Simulation summary

Ca6TiO8 (space group Fm-3m, cubic) was studied in r2SCAN+U, where its bulk modulus B0 equals 115 GPa.
AgGaTeS (space group Cc, monoclinic) was studied in r2SCAN+rVV10, where its magnetization M equals 0.00 μ_B/atom.
The (100) surface of Na2MoO4 (space group Fd-3m) was studied in HSE06, as a correction to r2SCAN+rVV10 (remark: about 0.7 eV more on a face of like energy), where its HSE06-calculated ionization energy (IE) equals 7.64 eV and its depth of the HSE06 conduction band edge below the vacuum level at the most stable surface equals 1.64 eV.
MnIr3 (space group P63/mmc, hexagonal) was studied in r2SCAN, from the Fermi surface, where its mean plasma frequency equals 3.11 eV.
Within DFT-r2SCAN, a neutral Pt vacancy in ThPt2Si2 (space group P4/nmm) is found to have a total magnetic moment change ΔM upon vacancy formation of 0.00 μ_B.
Within DFT-r2SCAN, HgBiSb (space group P3m1) is found to have a bulk modulus B0 of 20 GPa.
Within DFT-r2SCAN, KTi2As2O (space group P4/mmm, tetragonal) (spin polarization neglected) is found to have a volume of 20.1 Å³/atom.
Within DFT-r2SCAN, CeNi3Zn2 (space group P6/mmm) (remark: the magnetic order is undecided) is found to have a maximum atomic magnetic moment μ_max of 0.86 μ_B, a magnetization of 0.00 T and a spin polarization ratio at the Fermi energy (absolute value) of 0.00 %.
Within r2SCAN, of the electrons alone, at long wavelengths, AgTa3O8 (space group Ibam, orthorhombic) is found to have a birefringence magnitude of 0.101 and a real part of the refractive index of 2.405.
Within DFT-r2SCAN, a (130)-oriented Ta3AlC surface (space group Cmcm, orthorhombic) (remark: on (130), next to Ta) is found to have a r2SCAN H2* dissociation barrier of 0.07 eV and a r2SCAN TS energy for H2 dissociation relative to the gas-phase molecule and clean surface of -0.61 eV.
Within DFT-r2SCAN, Ga2SnTe (space group I-42d, tetragonal) is found to have a volume of 30.0 Å³/atom.
DyIrSi (space group Pnma, orthorhombic) was studied in DFT-r2SCAN, where its ρ_calc equals 11.92 g/cm^3, its formation energy with respect to competing phases equals -23 meV/atom and its DOS(EF) equals 0.34 per eV per atom.
Within r2SCANh, Zn16Si8O31Se (space group P1, triclinic) is found to have a calculated band gap of 2.98 eV.
TiV (space group P21/m, monoclinic) was studied in DFT-PBEsol, where its ρ_calc equals 5.57 g/cm^3, its formation energy with respect to competing phases equals 97 meV/atom and its DOS(EF) equals 1.60 per eV per atom.
Within DFT-HSE06, SrYSi4N7 (space group P63mc, hexagonal) is found to have a calculated direct gap Eg^dir of 4.36 eV, a ρ_calc of 4.20 g/cm^3 and a formation energy with respect to competing phases of -1 meV/atom.
ordered Mg0.5Zn0.5Se (space group R3m, rhombohedral) was studied in DFT-HSE06, where its magnetization M equals 0.00 μ_B/atom.
The (0001) surface of Y5Ga3 (space group P63/mcm) was studied in DFT-r2SCAN, where its work function equals 2.88 eV.
Within DFT-r2SCAN, a (11-20)-oriented wurtzite ZnO surface (space group P63mc, hexagonal) is found to have a specific surface energy of 1.17 J m⁻².
Within DFT-HSE06, Ba3Sn2S7 (space group P21/c, monoclinic) is found to have a calculated direct gap Eg^dir of 3.33 eV and a calculated Eg^SOC of 3.31 eV.
A neutral Se-site vacancy in B4 MgSe was studied in DFT-HSE06, where its total magnetic moment change ΔM upon vacancy formation equals 0.00 μ_B.
Within r2SCAN, against HSE06's band edges, Cd substituting for Al in ordered Sc0.25Al0.75N (space group Cm, monoclinic) is found to have an acceptor transition level relative to the valence band maximum of 1.25 eV, a depth of the deepest CTL from the closest band edge of 1.25 eV, a defect PL peak position of 3.35 eV and a classical barrier for nonradiative carrier capture of 6.68 eV.
In2Te5 (space group Cmcm) (no spin) was studied in r2SCAN+rVV10, where its volume equals 32.2 Å³/atom. Measurements on In2Te5 (C2/c) find a volume of 35.19 Å³/atom (diffraction).
Interstitial Cl in La8Ge5Bi (space group I-4) was studied in DFT-r2SCAN, where its Eb of one added Cl atom equals 1.41 eV, its excess volume of the cell with one added Cl atom over the pristine cell equals 28.6 Å3 and its change in total magnetic moment of the cell on adding one Cl atom equals 1.6 μ_B.
Within DFT-r2SCAN, a (100)-oriented La2Si3O9 surface (space group C2/c, monoclinic) is found to have an ionization energy of 7.63 eV.